Simulation summary

- hexagonal Ni3CuIn2 (space group P-6m2, No. 187), at 3 GPa: GGA-PBEsol DOS near E_F (about ±0.2 eV) 0.512 states/eV per atom
- cubic CoRu2O4 (space group Fd-3m, No. 227): RPBE (remark: doubtful) DOS near E_F (about ±0.4 eV) 1.315 states/eV per atom
- AgAuO (space group Cmme), +2.4% uniaxial strain along [100]: GGA-PBEsol conduction-band effective mass 0.45 m0
- cubic Cs3AlF6 (space group Fm-3m, No. 225), +1% uniaxial strain along [111]: MACE-MPA-0 (machine-learned potential) atomic volume 21 A^3/atom; vs measured: unstrained Cs3AlF6 (Fm-3m): volume = 20.26 Å³/atom (diffraction)